First-principles data

r2SCAN gives In5Ga6Sn [C2/m] an unscreened plasma energy of the conduction electrons of 9.33 eV, a smallest eigenvalue of the unscreened plasma frequency tensor of 8.81 eV, an energy of the lowest-lying plasmon of 12.29 eV, a quasi-static Q_LSPR (−ε_1/ε_2) at 633 nm of 2.1, a percentage of solar radiation absorbed by an opaque slab of 10 % and a luminous transmittance of a 10 nm thick film of 11 %. r2SCAN predicts that PdCr2Se4 [Fd-3m] (remark: metallic, and in good metals electrons carry most of the heat) has a Pugh's ductility index (B/G) of 6.23, a v_l of 4.04 km/s, a transverse sound velocity of 1.47 km/s, an average speed of sound of 1.67 km/s, a T_D of 181 K and a minimum lattice thermal conductivity of 0.51 W/mK. r2SCAN+rVV10 predicts that K2NaUSe4 [P2/m] has a b-axis electron effective mass of 3.3 m0 and an effective mass of electrons at an angle of 9° to the normal of the (100) plane of 35 m0. r2SCAN gives ZrTaNb [Imma] an absorptive part ε_2 of the interband dielectric function averaged from 800 to 2500 nm of 43. r2SCAN+rVV10 gives C14H20N2O2 [P21/c] a mean Bader atomic volume of carbon of 8.6 Å^3, a mean Bader atomic volume of hydrogen of 6.5 Å^3, a mean Bader atomic volume of oxygen of 13.0 Å^3 and a mean Bader atomic volume of nitrogen of 11.8 Å^3. r2SCAN+rVV10 predicts that BaLaAuSe3 [Cmcm] has an E_f of -1.81 eV atom⁻¹. r2SCAN+rVV10 gives In2Sn2Bi [P-3m1] an unscreened plasma energy of the conduction electrons of 8.13 eV, a smallest eigenvalue of the unscreened plasma frequency tensor of 7.28 eV, an energy of the lowest-lying plasmon of 12.52 eV, a quasi-static Q_LSPR (−ε_1/ε_2) at 633 nm of 1.4, a percentage of solar radiation absorbed by an opaque slab of 14 % and a luminous transmittance of a 10 nm thick film of 10 %. r2SCAN predicts that ZrCo [Pnma] has a logarithmic volume derivative of the magnetic moment of 5.32 and a bulk modulus under hydrostatic loading of 117 GPa. In the lab, ZrCo (Pm-3m) shows a bulk modulus of 140 GPa (polycrystal, 296 K, ultrasonic).